DFT results

BiReO$_4$ (C2/c); r²SCAN; calculated band gap 0.00 eV
La5Al3Ti3O18 (P-1); HSE06; calculated band gap 4.40 eV
CsTi$_3$Sn$_2$Sb$_3$ (P6/mmm); HSE06; calculated band gap 0.00 eV
ThCr2Si2-type BaZn$_2$As$_2$; r2SCANh; calculated band gap 0.48 eV; vs measured: band gap 0.23 eV (tetragonal ThCr2Si2-type (beta), ceramic, four-probe dc conductivity)